Calculated properties

Compound & Symmetry & Case & Functional & Remark & Result & observed \\
\hline
PbBaSi2O6 & #38 & - & SevenNet-0 (machine-learned potential) & doubtful: it relaxed to a cell whose proportions differ from the given one's by over 8% & lowest optical phonon frequency at Γ (imaginary shown as negative) -29.71 cm-1 & - \\
TiNbPb2O6 & #123 & - & PBE & - & cell volume per atom 13.2 Å³/atom & - \\
Ni11Fe4Mn & #8 & - & PBE & - & formation energy -0.05 eV/atom & - \\
Li4AsH & I41/a & - & PBE & - & formation energy -0.54 eV/atom & - \\
ZrSiC2 & #186 & - & LAK & - & theoretical electronic band gap 1.15 eV & - \\
AgNaO & #111 & - & PBE & - & cell volume per atom 19.7 Å³/atom & AgNaO (I-4m2): volume 17.37 Å³/atom (diffraction) \\
Cr4ZrN5 & #139 & on the lattice of ZrTi4N5 & LDA & - & DOS near EF (about ±0.2 eV) 0.825 states/eV per atom; spin polarization near the Fermi level 30.82 %; largest local magnetic moment (spin contribution) 1.936 μB & - \\
Sn2ZnMgO6 & #146 & +2% biaxial strain in the (11-20) plane & PBE & - & c lattice constant 14.59 Å; volumetric mass density 5.799 g cm⁻³; mean NN distance 2.063 Å; smallest first-neighbour distance of zinc 2.046 Å; maximum first-shell bond length around zinc 2.086 Å; εzz (z normal to the (11-20) plane) -1.485 % & - \\
Mg2Co3Fe3C2 & #99 & -0.5% uniaxial strain along [110] & LDA & - & DOS near EF (about ±0.2 eV) 0.811 states/eV per atom; spin polarization near the Fermi level -59.59 %; largest local magnetic moment (spin contribution) 1.348 μB & - \\
Hf4CN3 & #221 & at 7.5 GPa & r2SCAN & - & cell volume per atom 11.5 Å³/atom & - \\
Mo3WSe2Te6 & #187 & +2.25% shear strain between [11-20] and [1-100] & PBE0@PBE & - & theoretical smallest direct gap 1.767 eV & - \\
ordered Si0.125Ge0.875 & #215 & +2% biaxial strain in the (110) plane & MACE-MPA-0 (machine-learned potential) & - & strain energy 8.576 meV atom⁻¹; average in-plane stress (σxx + σyy)/2 (tensile > 0) 2.889 GPa & - \\
antiperovskite AlTi3N & - & +1.5% uniaxial strain along [110] & MACE-MPA-0+D3(BJ) (machine-learned potential) & - & cell volume per atom 13.7 Å³/atom & - \\
AlGaInSb3 & #156 & -3.6% biaxial strain in the (0001) plane, other dimensions held & PBEsol & - & strain energy 33.98 meV atom⁻¹; average in-plane stress (σxx + σyy)/2 (tensile > 0) -5.096 GPa & - \\
TaLi2SbO6 & #146 & - & RPBE & doubtful: it includes the strain energy of another functional's geometry & formation energy -1.98 eV/atom & - \\
BiLi3 & #194 & -1.6% uniaxial strain along [0001] & PET-OMat-S (machine-learned potential) & - & cell volume per atom 20.9 Å³/atom & - \\
SnPb2SSe2 & #71 & +1.5% uniaxial strain along [100], other dimensions held & PET-OMat-S (machine-learned potential) & - & strain energy 1.541 meV atom⁻¹; uniaxial stress (tension positive) 1.147 GPa & - \\
AlGa2P3 & #119 & - & PBEsol & - & theoretical electronic band gap 1.48 eV & - \\
NbFeBa2O6 & #139 & - & PBE+U & - & net spin moment 0.50 μB per atom & - \\
Pb4NiCr3 & #164 & - & PBEsol & - & cell volume per atom 20.8 Å³/atom & - \\
Al2AgCuSe4 & #82 & +2% biaxial strain in the (001) plane, other dimensions held & PBEsol & - & mean NN distance 2.461 Å; smallest first-neighbour distance of copper 2.456 Å; maximum first-shell bond length around copper 2.456 Å & - \\
Ta2ScLaO8 & #82 & - & WC & - & theoretical electronic band gap 3.72 eV & - \\
ZnCuS2 & #115 & - & PBEsol & - & second-order elastic constant C13 78.42 GPa; second-order elastic constant C33 107.8 GPa; second-order elastic constant C44 36.39 GPa; Poisson's ratio (Voigt–Reuss–Hill average) 0.376; longitudinal acoustic velocity (polycrystalline average) 5.131 km s⁻¹; aggregate shear-wave velocity VS 2.289 km s⁻¹ & - \\
NiFe2 & #164 & - & PW91 & - & DOS near EF (about ±0.2 eV) 0.964 states/eV per atom; avg. Fermi velocity vF 3.060 10⁵ m/s; spin polarization near the Fermi level -68.12 %; largest local magnetic moment (spin contribution) 2.609 μB; relative energy vs. the I4/mmm polymorph 61.34 meV atom⁻¹ & - \\
WS2 & - & isolated sheet, +2% biaxial strain in its plane & PBEsol & - & strain energy 13.26 meV atom⁻¹; avg. in-plane σ2D (tension > 0) 3.571 N/m & - \\
CuAgCl2 & P4/mmm & - & mBJ & doubtful & reciprocal of the direction-averaged inverse hole effective mass 1.820 m₀ & - \\
Co3MnLi4O8 & #166 & - & HSEsol & - & largest local magnetic moment (spin contribution) 1.987 μB & - \\
VZrSr2O6 & #123 & +1.5% biaxial strain in the (001) plane & WC & - & electronic density of states at the Fermi level N(EF) 0.257 states/eV per atom; spin polarization near the Fermi level 100 %; largest local magnetic moment (spin contribution) 0.942 μB & - \\
WNb2Ge6 & #21 & - & PBE & - & formation energy -0.19 eV/atom & - \\
Sr2Ca2As2O & Cmm2 & -2% biaxial strain in the (100) plane & r2SCAN & - & effective mass of electrons 0.29 m₀ & - \\
hexagonal Rb3Sb & - & -4.5% uniaxial strain along [1-100] & PBEsol & - & cell volume per atom 46.7 Å³/atom & - \\
AgH4SbO4 & P2/m & on the lattice of AgH4AsO4 & LDA & - & effective mass of electrons 0.45 m₀ & - \\